vdW-DF-C09 run on YScC3N6 [Cm] finished: average volume per atom = 12 Å3/atom
DFT (PBEsol) run on Sr5Ag [P4/mmm] finished: average volume per atom = 43 Å3/atom
DFT (PBEsol) run on SrCaCd2O4 [I4/mmm] finished: average volume per atom = 15 Å3/atom
MACE-MPA-0 (machine-learned potential) run on LiAg4Zn4 [I4/mmm] finished: average volume per atom = 16 Å3/atom
DFT (PBEsol) run on tetragonal calcium titanate perovskite, -2.25% strain applied along the [001] axis finished: average volume per atom = 11 Å3/atom [experiment: unstrained CaTiO3 (I4/mcm): volume 11.76 Å³/atom (298 K, diffraction)]
DFT (PBEsol) run on Nb2P3 [C2/m] finished: average volume per atom = 17 Å3/atom
DFT (PBEsol) run on Ge2Sn3C3 [Pm], +0.75% strain applied along the [100] axis finished: average volume per atom = 18 Å3/atom
PET-OMAD-S (machine-learned potential) run on silver indium sulfide [Amm2] finished: average volume per atom = 24 Å3/atom [experiment: AgInS2 (R-3m): volume 19.76 Å³/atom (diffraction)]